First-principles data

According to r²SCAN, AuBaGa2Pd (P4/nmm) has a D(E_F) of 0.42 per eV per atom.
At the HSE level, Br8H2KTc (P-1) shows a calculated direct gap E_g^dir of 1.40 eV.
According to r2SCAN+U, CrH6O6Rb3 (R-3c) has a shear modulus of 14.2 GPa, an elastic modulus (E) of 36.5 GPa, a Poisson ratio of 0.29, a mass density of 3.36 g cm⁻³, a bulk modulus of 27.3 GPa and a universal anisotropy index A^U of 0.40.
According to r²SCAN, Mn3SiV2 (Cmmm) has a magnetic moment per atom of 0.81 μB/atom.
At the r2SCAN+rVV10 level, KLiPaSe3 (Cmcm) shows a formation enthalpy of -1.61 eV atom⁻¹.
According to r²SCAN, CuFe2Rh (Cmmm) has an electric field gradient V_zz at Fe of -3.20 ×10²¹ V/m², an EFG asymmetry parameter η at the Fe site of 0.66, an electric field gradient V_zz at Rh of -3.35 ×10²¹ V/m², an EFG asymmetry parameter η at the Rh site of 0.03, an electric field gradient V_zz at Cu of -2.44 ×10²¹ V/m² and an EFG asymmetry parameter η at the Cu site of 0.06.
According to r²SCAN, AlB4V (P6/mmm) has an average volume per atom of 8.2 Å^3/atom.
At the r²SCAN level, CuGaZr (Imm2) shows a magnitude of e²qQ/h at the Ga site of 32.3 MHz and a highest pure quadrupole resonance frequency of gallium of 16.2 MHz.
According to r²SCAN, Au3Ga4PdY2 (P-4m2) has a ħω_p of 5.21 eV, a √⟨v_F²⟩ of 6.65 ×10⁵ m/s, a ρ_0λ product of 12.4 ×10⁻¹⁶ Ω m², a smallest principal plasma frequency of 4.48 eV, a maximum plasma energy ħω_p of 5.54 eV and a ρλ along the most favorable axis of 10.8 ×10⁻¹⁶ Ω m².
According to HSE, As3LaMn3Na3O15 (P63/m) has a largest unsigned sphere-projected magnetic moment among manganese sites of 3.33 μB.
At the r²SCAN level, Au6CuSn (C2/m) shows an average volume per atom of 17.6 Å^3/atom.
According to r2SCAN+rVV10, C4H6N4 (C2/c) has an average volume per atom of 8.4 Å^3/atom. In experiments on it, the volume is 8.98 Å³/atom (153 K, diffraction).
At the r²SCAN level, Au2SnTb2 (P4/mbm) shows an ε_2^inter(3 eV) of 14 and an ε_2^inter(5 eV) of 6.0.
At the r²SCAN level, AgMgSrZn (R3m) shows a spectral width of the hyperbolic regime of 0.00 eV and a mean ε2 over 800–2500 nm (interband only, no Drude term) of 20.
According to r²SCAN, HfRuGa2 (P21/m) has an ε_2^inter(0.5 eV) of 35, an ε_2^inter(0.75 eV) of 32, an ε_2^inter(1 eV) of 35, an ε_2^inter(1.25 eV) of 26, an ε_2^inter(1.5 eV) of 25 and an ε_2^inter(2 eV) of 19.
According to r²SCAN, Au2Sc3Zn (P4/mmm) (remark: metallic, and in good metals electrons carry most of the heat) has a K/G of 2.32, a longitudinal acoustic velocity of 4.32 km/s, a transverse elastic wave velocity v_t of 2.26 km/s, a Debye sound velocity v_D of 2.53 km/s, a Debye temperature θ_D of 282 K and a glass limit of κ_lat of 0.69 W m⁻¹ K⁻¹.
According to r²SCAN, Al3Dy2Ge4 (Cmce) has a number of electrons in occupied 4p states per Ge atom of 3.0 and an occupied Ge 4p band centre relative to E_F of -3.57 eV.
At the r²SCAN level, Fe5Si3 (I4/mcm) shows a shortest Fe–Fe distance of 2.30 Å, a shortest Si–Si distance of 2.30 Å and a shortest Fe–Si bond length of 2.36 Å.
According to r²SCAN, Fe4Sb2Y (P42/mnm) has an absolute local spin moment on Fe including SOC of 2.77 μB and a net spin moment with SOC of 10.52 μB per formula unit.
According to r²SCAN, Ba3Mo2N8Sr3 (P212121) has a shortest Mo–N bond length of 1.86 Å, a shortest Sr–N bond length of 2.54 Å and a shortest Ba–N bond length of 2.68 Å.
According to r2SCAN+U, CuMn2CrO6 (P1) has an average volume per atom of 9.9 Å^3/atom.
According to HSE, lithium yttrium iodide (C2) has a calculated direct gap E_g^dir of 4.11 eV, a calculated E_g^SOC of 3.68 eV and a calculated E_g^dir (with SOC) of 3.95 eV.
According to r²SCAN, CaBi2PuO8 (Cmmm) has a formation enthalpy of -1.97 eV atom⁻¹.
At the r2SCAN+U level, TlNiP3O9 (R3) shows an effective valence band density of states (300 K) of 9.6e+20 cm⁻³, an energy offset ΔE to the next same-spin valence band of 0.05 eV and a splitting between the highest spin-up and highest spin-down valence states of 0.00 eV.